We ran r2SCAN on Ga1 Ge3 In4 Zn4 [P1, no. 1] and found that its V/N is 20.0 Å³ per atom.
When CuGaSe2 (I-42d) is measured, the volume is 21.76 Å³/atom (293 K, diffraction). We ran PET-MAD-S 1.6+D3(BJ) (machine-learned potential) on chalcopyrite CuGaSe2 [I-42d] and found that its V/N is 21.5 Å³ per atom.
When Ba1 Ca1 O12 Sr2 Ti2 Zr2 [R3m, no. 160] is calculated with SevenNet-l3i5 (machine-learned potential), the V/N is 13.8 Å³ per atom.
When TiVO4 [Pmc21] is calculated with SevenNet-0 (machine-learned potential), the V/N is 16.9 Å³ per atom.
We ran rVV10 on C2N2H5Cl [Cmc2_1, no. 36] and found that its V/N is 10.8 Å³ per atom.
We ran PBEsol on Cl6 Rb1 V1 [Imm2, no. 44] and found that its V/N is 28.9 Å³ per atom.
We ran r2SCAN on AgGaSO [I212121] and found that its V/N is 17.1 Å³ per atom.
When Bi1 Br6 Cs1 Sn1 [P-31c, no. 163] is calculated with PET-OMAD-S+D3(BJ) (machine-learned potential) (remark: doubtful: it relaxed to a cell whose proportions differ from the given one's by over 8%), the V/N is 38.4 Å³ per atom.
When HfZr2S2Te3Se [Cm] is calculated with r2SCAN+D3(BJ), the V/N is 27.8 Å³ per atom.
We ran r2SCAN on Ti2Ni12AlGa [I4/mmm] and found that its V/N is 11.2 Å³ per atom.
We ran PBEsol on Cu2ZnHg3B2Se8 [C2] and found that its V/N is 21.2 Å³ per atom.
We ran HSE06 on As2 Ca2 P1 Sr1 [Amm2, no. 38] and found that its V/N is 27.1 Å³ per atom.